First-principles data

Co2NiSi6 (space group I4/mmm), -1% uniaxial strain along [100]; DFT-r2SCAN; computed band gap 0.00 eV
lithium aluminate (space group P6$_3$/mmc); DFT-PBE; volume 10.0 Å³/atom; vs measured: LiAlO2 (P41212): volume = 10.43 Å³/atom (345 K, diffraction)
NaBiTi2O6 (space group P4mm); SevenNet-l3i5+D3(BJ) (machine-learned potential); volume 12.4 Å³/atom
AlAs$_2$Ga$_3$P$_2$ (space group Pmm2), -1% uniaxial deformation along [001]; HSE06@PBE; computed band gap 1.86 eV
double perovskite strontium magnesium tungstate (space group I4/m), under biaxial strain of -3% in the (001) plane; DFT-PBEsol (remark: doubtful); hole mass (harmonic mean over directions) 9.151 m_e
RuZrMo4N6 (space group P3m1), -2% uniaxial strain along [1-100]; DFT-PBEsol; density of states within about 0.4 eV of the Fermi level 0.545 states/eV per atom
ordered W$_{0.5}$Mo$_{0.5}$O$_3$ (space group P4/mmm), under 7.5 GPa; DFT-PBE; volume 13.5 Å³/atom
Tl4C3 (space group R-3m); PET-OMat-S (machine-learned potential); volume 19.9 Å³/atom
HfReS2Se2 (space group P3m1), -1.5% biaxial strain in the (0001) plane; PBE+D3(BJ); strain normal to the (0001) plane 0.251 %
P$_2$S$_6$Zr (space group Fdd2); revPBE; mean electron effective mass 1.67 m_e
ScBiSe2Te, sheet; HSEsol; computed smallest direct gap 1.215 eV
Co$_3$FeMnNi$_3$ (space group R-3m), under biaxial strain of -0.75% in the (0001) plane; MACE-MPA-0 (machine-learned potential); volume 11.2 Å³/atom
fcc iron; LAK (remark: not the ground state); net magnetic moment 2.89 μB/atom; vs measured: Fe (fcc, Fm-3m): saturation moment per atom = 2.5 μB (film, metastable fcc, epitaxial, high-spin, lattice constant 3.65 A)
Ba2PCl (space group R-3m), +3% biaxial strain in the (10-10) plane; HSE06@PBE; computed band gap 1.84 eV
Al$_2$AsGa$_2$N$_3$ (space group Pm), -1% uniaxial deformation along [100]; DFT-PBEsol; density of states within about 0.2 eV of the Fermi level 0.047 states/eV per atom; energy relative to the unstrained cell 0.914 meV/atom; uniaxial stress, positive in tension -2.216 GPa
Bi$_6$NaY (space group P4/mmm), under 1.5 GPa; DFT-PBEsol; change in volume -2.656 %